HSE06 run on BaSeBr (Immm, No. 71) finished: computed bandgap = 2.60 eV
BEEF-vdW run on FeSi-type RuGe, +2% strain applied along the [111] axis finished: lowest optical-branch frequency at the BZ center (negative for an imaginary mode) = 113.9 cm^-1
HSEsol run on magnesium oxide (R3m, No. 160), with the lattice vectors of ZnO finished: computed direct band gap = 5.330 eV [measured: unstrained MgO (rock-salt, Fm-3m): band gap 7.8 eV (approximate)]
r2SCAN+rVV10 run on InMnGaF₆ (P312, No. 149), biaxially strained by +3% in the (0001) plane, cell otherwise fixed finished: magnetization M = 0.56 μB/atom
r²SCAN run on NaLi₂BiBr₆ (R-3, No. 148), ε_biax = +1.5% in the (0001) plane finished: a = 7.085 angstrom, c-axis lattice parameter = 20.54 angstrom, theoretical density = 4.047 g/cc, avg. NN distance rNN = 2.753 angstrom, minimum first-shell distance around Na = 2.974 angstrom, maximum distance from Na to its first-shell neighbors = 2.974 angstrom
PET-OMat-S (machine-learned potential) run on TaNb₃Pt (Cm, No. 8) finished: average volume per atom = 17.6 Å³/atom
SCAN run on Ta4Nb3 (P6/mmm), -2.4% biaxial strain in the (0001) plane finished: N(E) within ~0.2 eV of EF = 0.805 states/eV per atom
PBEsol+SOC run on SrCo₂Ge₂ (I4/mmm, No. 139) finished: N(E) within ~0.2 eV of EF = 0.500 states/eV per atom
PET-OMat-S (machine-learned potential) run on Pd₂AgCu₃ (P4/mmm, No. 123) finished: Voigt–Reuss–Hill shear modulus = 35.15 GPa, Young's modulus (Voigt–Reuss–Hill average) = 97.06 GPa, stiffness matrix element C11 = 143.4 GPa, stiffness matrix element C12 = 133.3 GPa, stiffness matrix element C13 = 128.2 GPa, stiffness matrix element C33 = 151.9 GPa
BLYP run on LuHOSe (P2₁/m, No. 11) (remark: doubtful: it includes the strain energy of another functional's geometry) finished: E_form = -1.92 eV atom⁻¹
LDA run on Y2NiGa (P4/mmm) finished: E_form = -0.51 eV atom⁻¹
rVV10 run on Hf₂CoN (Cmcm, No. 63) finished: N(E) within ~0.2 eV of EF = 0.713 states/eV per atom
MGGAC run on Cu3Au-type TiPt₃, +2% strain applied along the [111] axis finished: computed bandgap = 0.00 eV
PBEsol run on ordered CdBr₁.₅Cl₁.₅ (C2, No. 5), under 1 GPa finished: average volume per atom = 28.3 Å³/atom
optB86b-vdW run on Ru₂Pt₃ (R-3m, No. 166), ε_biax = +0.8% in the (0001) plane finished: computed bandgap = 0.00 eV
BLYP run on ZnTe (R3m) finished: average volume per atom = 31.6 Å³/atom [measured: ZnTe (F-43m): volume 28.22 Å³/atom (diffraction)]
r²SCAN run on rhombohedral lanthanum gallate (R-3c, No. 167), ε_biax = +1.2% in the (0001) plane finished: lattice strain perpendicular to the (0001) planes = -0.745 %
MVS run on KBaSb (P4/nmm) finished: median energy of optical excitations = 3.839 eV
LDA run on YPtAuAg (I-4m2, No. 119), -0.5% strain applied along the [001] axis finished: N(E) within ~0.2 eV of EF = 0.344 states/eV per atom, mean magnitude of the group velocity on the Fermi surface = 5.861 10⁵ m/s, E_strain = 0.218 meV/atom, uniaxial stress σ (positive in tension) = -0.641 GPa
PBEsol run on Si₂CSn (Fmm2, No. 42), ε_biax = +2.4% in the (001) plane finished: E_strain = 12.28 meV/atom, half-trace of the in-plane stress tensor (compression negative) = 4.402 GPa
PET-OMAD-S (machine-learned potential) run on CsLiNiF6 (P312) (remark: without LO-TO splitting) finished: highest optical phonon frequency at Γ = 630 cm^-1
r²SCAN run on Mo₂B₃ (Imm2, No. 44) finished: lowest optical-branch frequency at the BZ center (negative for an imaginary mode) = 186.1 cm^-1
PET-OMat-S (machine-learned potential) run on BaPt₃ (R-3m, No. 166) finished: E_form = -0.62 eV atom⁻¹
PET-MAD-S 1.6 (machine-learned potential) run on Lu₂CrO₆ (I-42m, No. 121) (remark: without LO-TO splitting) finished: highest optical phonon frequency at Γ = 952 cm^-1
r²SCAN run on YCo₂SiP (I4mm, No. 107) finished: average volume per atom = 14.1 Å³/atom
optB88-vdW run on HfNbTa₂Ge₂ (Cmcm, No. 63), under 2.5 GPa finished: N(E) within ~0.4 eV of EF = 0.480 states/eV per atom
revTPSS run on Ag₃AuTeSe (R3, No. 146), ε_biax = -1.6% in the (0001) plane finished: E_strain = 3.525 meV/atom, half-trace of the in-plane stress tensor (compression negative) = -1.499 GPa
PBEsol run on CdAl₄P₄Te (R3m, No. 160), uniaxial [11-20] strain of +2%, laterally clamped (remark: without LO-TO splitting) finished: highest optical phonon frequency at Γ = 435 cm^-1
HSE12s run on In₅PBi₂Sb₂ (R3m, No. 160), with the lattice vectors of Ga₅PBi₂Sb₂ finished: N(E) within ~0.2 eV of EF = 0.027 states/eV per atom
PBEsol run on AuGeAs₂ (C2/m, No. 12), ε_biax = -0.75% in the (010) plane finished: lowest optical-branch frequency at the BZ center (negative for an imaginary mode) = 54.98 cm^-1
HISS run on CdSiGeO₅ (C2/c, No. 15) (remark: without LO-TO splitting) finished: highest optical phonon frequency at Γ = 967 cm^-1
EAM (force field) run on CoNiAg (I4mm) finished: Voigt–Reuss–Hill shear modulus = 43.57 GPa, Young's modulus (Voigt–Reuss–Hill average) = 117.8 GPa, VRH Poisson's ratio = 0.352, longitudinal sound velocity vl (polycrystalline) = 4.521 km s⁻¹, vt (polycrystal) = 2.161 km s⁻¹, ΘD (elastic) = 304.8 K